{"compound": "beta-CsSnBr3", "system": "(001)-plane biaxial strain: +3%", "method": "PET-OMat-S (machine-learned potential)", "mean atomic volume [A^3/atom]": 42.5}
{"compound": "In2GeS4", "space_group": "I-4m2", "method": "DFT-PBEsol", "mean atomic volume [A^3/atom]": 21.0}
{"compound": "orthorhombic MoP2", "space_group": "Cmc21, #36", "system": "under uniaxial strain of +1.5% in the [100] direction", "method": "r2SCAN+D3(BJ)", "mean atomic volume [A^3/atom]": 14.6}
{"compound": "orthorhombic In4HgTe3", "space_group": "Fmmm, #69", "method": "DFT-PBEsol", "mean atomic volume [A^3/atom]": 28.9}
{"compound": "orthorhombic ZnGaNO", "space_group": "Pca21, #29", "method": "MACE-MPA-0 (machine-learned potential)", "mean atomic volume [A^3/atom]": 12.1}
{"compound": "tetragonal Ru3Ni", "space_group": "P4/mmm, #123", "method": "MS-B86bl", "mean atomic volume [A^3/atom]": 12.8}
{"compound": "rhombohedral Sn2Ge5Te7", "space_group": "R-3m, #166", "method": "DFT-r2SCAN", "mean atomic volume [A^3/atom]": 28.2}
{"compound": "monoclinic Rb2CaMgSb2", "space_group": "P21/m, #11", "method": "DFT-PBEsol", "mean atomic volume [A^3/atom]": 36.4}
{"compound": "cubic EuPt4Ag", "space_group": "F-43m, #216", "method": "DFT-r2SCAN", "remark": "not the ground state", "mean atomic volume [A^3/atom]": 18.2}
{"compound": "monoclinic MgZnSSe", "space_group": "Pm, #6", "system": "(001)-plane biaxial strain: -1.6%", "method": "PET-MAD-S 1.6+D3(BJ) (machine-learned potential)", "mean atomic volume [A^3/atom]": 21.9}
{"compound": "orthorhombic Nb3Ru5Cu4", "space_group": "Pmmm, #47", "method": "MACE-MPA-0 (machine-learned potential)", "mean atomic volume [A^3/atom]": 14.2}
{"compound": "trigonal Ba3Pb2Nb4O15", "space_group": "P3m1, #156", "method": "DFT-HSE06", "mean atomic volume [A^3/atom]": 14.0}
{"compound": "rhombohedral CoIrGeSi3", "space_group": "R3m, #160", "method": "HSE12+SOC", "mean atomic volume [A^3/atom]": 14.1}
{"compound": "trigonal RePt2SSe5", "space_group": "P3m1, #156", "method": "BEEF-vdW", "remark": "doubtful: it relaxed to a cell whose proportions differ from the given one's by over 8%", "mean atomic volume [A^3/atom]": 23.0}
{"compound": "orthorhombic CdZnSnO4", "space_group": "Pmma, #51", "method": "DFT-r2SCAN", "mean atomic volume [A^3/atom]": 12.9}
{"compound": "La2PtNi", "space_group": "Pmc21", "method": "PET-OMat-S (machine-learned potential)", "mean atomic volume [A^3/atom]": 24.3}
{"compound": "CoCuAs", "space_group": "F-43m", "method": "DFT-PBEsol", "mean atomic volume [A^3/atom]": 13.6}
{"compound": "tetragonal Ca2MgAg4Al3", "space_group": "P-4m2, #115", "method": "DFT-PBEsol", "mean atomic volume [A^3/atom]": 20.9}
{"compound": "rhombohedral ReF6", "space_group": "R-3, #148", "method": "rVV10", "mean atomic volume [A^3/atom]": 13.9}
{"compound": "monoclinic C14H18Au2Cl4N2", "space_group": "C2/m, #12", "observed": "volume = 11.88 Å³/atom (298 K, diffraction)", "method": "HSE06+D3", "mean atomic volume [A^3/atom]": 11.5}
{"compound": "tetragonal ScCu2Ga4", "space_group": "I4/mmm, #139", "system": "under 8 GPa", "method": "DFT-PBEsol", "mean atomic volume [A^3/atom]": 14.1}
{"compound": "rhombohedral Ba6MoWO12", "space_group": "R-3, #148", "system": "(10-10)-plane biaxial strain: +1%", "method": "DFT-HSE06", "mean atomic volume [A^3/atom]": 18.5}
{"compound": "rhombohedral Cd7HgS7Se", "space_group": "R3m, #160", "system": "under uniaxial strain of -1% in the [0001] direction", "method": "Stillinger-Weber (force field)", "mean atomic volume [A^3/atom]": 25.1}
{"compound": "Fe3SiTe2", "space_group": "P63/mmc", "method": "rVV10", "mean atomic volume [A^3/atom]": 19.1}
{"compound": "orthorhombic SrFe2O4", "space_group": "Imma, #74", "observed": "SrFe2O4 (P21/c): volume = 14.32 Å³/atom (diffraction)", "method": "DFT-PBEsol", "mean atomic volume [A^3/atom]": 12.3}
{"compound": "rhombohedral KTiTe2", "space_group": "R3m, #160", "method": "TM", "mean atomic volume [A^3/atom]": 29.1}
{"compound": "C8H10N2O3", "space_group": "Cc", "system": "at 4 GPa", "observed": "C8H10N2O3 (Cc) at ambient pressure: volume = 10.17 Å³/atom (223 K, diffraction)", "method": "rVV10", "mean atomic volume [A^3/atom]": 7.8}
{"compound": "Y2SiCrO8", "space_group": "I-4", "system": "at 4 GPa", "method": "PET-MAD-S 1.6 (machine-learned potential)", "mean atomic volume [A^3/atom]": 11.1}
{"compound": "perovskite YRuO3", "method": "DFT-r2SCAN", "mean atomic volume [A^3/atom]": 11.5}
{"compound": "tetragonal LaCoGe3", "space_group": "I4mm, #107", "system": "(001)-plane biaxial strain: +2%", "observed": "unstrained LaCoGe3 (I4mm): volume = 18.67 Å³/atom (diffraction)", "method": "PET-OMat-S (machine-learned potential)", "mean atomic volume [A^3/atom]": 19.5}
{"compound": "monoclinic In4N3P", "space_group": "Cm, #8", "method": "GFN1-xTB (tight binding)", "mean atomic volume [A^3/atom]": 19.7}
{"compound": "monoclinic C2H8ZnN2O4Te2", "space_group": "P21/c, #14", "system": "under 8 GPa", "method": "rVV10", "mean atomic volume [A^3/atom]": 10.7}